First-principles data

With PET-MAD-S 1.6 (machine-learned potential), we obtain for tetragonal Ag1 Cu1 In5 Sn1 in P4mm (1/1 superlattice) a volume of 22 Å³ per atom.

Calculations on Hf2NbWO8 in P1 (1 + 1 superlattice) with PBE yield a volume of 11 Å³ per atom.

Calculations on hexagonal Mo1 S2 Se2 W1 in P-6m2 (2/2 superlattice) with rev-vdW-DF2 yield a volume of 19 Å³ per atom.

With PET-OMAD-S (machine-learned potential), we obtain for TiNbCuRuAl4 in P-4m2 (2 + 2 superlattice) a volume of 15 Å³ per atom.

With LDA, we obtain for orthorhombic N4 Nb2 Ta1 V1 in Pmm2 (1/1 superlattice) a volume of 10 Å³ per atom.

With TPSS, we obtain for trigonal Ge1 K2 Sb2 Sn1 in P3m1 (1/1 superlattice) a volume of 35 Å³ per atom.

With rVV10, we obtain for monoclinic Ge1 Se1 Sn1 Te1 in Pm a volume of 30 Å³ per atom.

Calculations on SiGeN2O in Cm (1 + 1 superlattice) with PET-OMat-S (machine-learned potential) yield a volume of 13 Å³ per atom.

With LDA, we obtain for trigonal Cd1 Mg1 S4 Zn2 in P3m1 (2/2 superlattice) a volume of 21 Å³ per atom.

Calculations on orthorhombic Pd1 Pt1 Sr1 in Imma (1/1 superlattice) with r²SCAN yield a volume of 20 Å³ per atom.

With PBEsol, we obtain for rhombohedral Li1 S3 Ta1 in R3c a volume of 19 Å³ per atom.

With LDA, we obtain for monoclinic Cl1 I1 K2 in C2/m a volume of 33 Å³ per atom.

With PET-OMat-S+D3(BJ) (machine-learned potential), we obtain for trigonal Mo1 Se3 Te1 W1 in P3m1 (1/1 superlattice) a volume of 21 Å³ per atom.

Calculations on tetragonal Ag1 Cl2 Na1 in P4/mmm (1/1 superlattice) with PBEsol yield a volume of 21 Å³ per atom.

With MACE-MPA-0 (machine-learned potential), we obtain for tetragonal La2 Mg1 O4 in I4/mmm a volume of 14 Å³ per atom.

With PBE+D3(BJ), we obtain for trigonal Se4 Ti1 Zr1 in P-3m1 (1/1 superlattice) a volume of 22 Å³ per atom. Experiment gives Se4 Ti1 Zr1 (P2/m) a volume of 23.13 Å³/atom (diffraction).